First-principles data

monoclinic AgAu4I5 in C2
functional: r2SCAN
net spin moment: 0.00 μ_B/atom

AlSi2ON3 in P21/m, temperature: 300, grain: 20
functional: r2SCAN
lattice contribution to the thermal conductivity at room temperature, maximized over direction (Boltzmann equation, r2SCAN functional): 195.69 W/(m K)
average lattice thermal conductivity κ_L at room temperature without isotope scattering (Boltzmann transport equation, r2SCAN): 120.83 W/(m K)
four-phonon (4ph) share of scattering among the phonons responsible for heat transport at room temperature from the Peierls–Boltzmann equation in r2SCAN: 2.5 %
Λ_50 at room temperature (phonon BTE, r2SCAN): 163.3 nm
κ_lat along the a axis at room temperature from the phonon Boltzmann equation in r2SCAN: 76.16 W/(m K)
b-axis lattice thermal conductivity at room temperature from the Boltzmann transport equation with r2SCAN: 195.69 W/(m K)

orthorhombic MgGeN2
functional: r²SCAN+rVV10
theoretical E_gap: 3.34 eV
observed: MgGeN2 (Pna21): band gap 4.28 eV (film, optical transmittance)

orthorhombic Li2Mn(CO3)F2 in Pbam
functional: r2SCAN
net spin moment: 0.00 μ_B/atom

baddeleyite-type NbON
functional: HSE06
heat of formation: -1.84 eV per atom

hexagonal YZn5 in P6/mmm
functional: r²SCAN, harmonic
RMS displacement of Zn along one axis at 298 K (r2SCAN): 0.097 angstrom

trigonal CsHg2AlTe4 in P3121, (0001) surface
functional: r2SCAN
IP: 4.40 eV

orthorhombic MgAlRhO4 in Imma, temperature: 300, grain: 20
functional: Boltzmann equation in PET-MAD, on a structure that the potential relaxed and DFT didn't
ratio of coherences' conductivity κ_C to total lattice thermal conductivity at room temperature (Boltzmann equation, machine-learned force field): 0.85 %
relative weight of the four-phonon channel in the scattering of phonons that carry heat, from MLIP-based Boltzmann transport at room temperature: 2.8 %
MFP below which phonons contribute 50% of κ_lat at room temperature (ML potential, BTE): 114.3 nm
a-axis lattice thermal conductivity at room temperature (BTE, machine-learned potential): 48.89 W/(m K)
phononic thermal conductivity κ_ph parallel to the crystallographic b axis at room temperature from the BTE with a machine learning potential (MLP): 62.16 W/(m K)
lattice thermal conductivity κ_L in the c direction at room temperature from the phonon BTE with a machine learning interatomic potential: 43.65 W/(m K)

monoclinic Li2Cd3Cl8 in C2/m
functional: an optimally tuned hybrid (PBE-based)
optimally tuned short-range exact-exchange fraction: 45.1 %
Wannier spread Ω of the orbital used for tuning: 1.39 Å²

tetragonal Li5Sc4WIr4AuSn5 in I-4, start: r²SCAN
functional: GW (G₀W₀@r²SCAN)
theoretical E_gap: 1.01 eV

NaRaH3 in Imma
functional: HSE06
theoretical E_gap: 3.24 eV

HgGa2Se2 in P-6m2
functional: r²SCAN+rVV10
ρ: 6.28 g/cc
E_coh: 2.93 eV per atom

rhombohedral K4Cd4W3MoTe8Cl12 in R3
functional: r²SCAN+rVV10
cell volume per atom: 27.4 Å³/atom

hexagonal Na4Li8Sn3Sb in P63mc
functional: r2SCAN
average interband ε_2 from 800 to 2500 nm: 8.1
average C_abs/V of a small sphere in water (λ = 700–1350 nm): 6.9 μm² per μm³
average C_abs/V of a small sphere in water (λ = 400–700 nm): 11.2 μm² per μm³

hexagonal CaYIr4 in P63mc
functional: r2SCAN
net spin moment: 0.00 μ_B/atom

Nb8InSb in R-3m, (11-20) surface
functional: r2SCAN
surface energy: 1.91 J m-2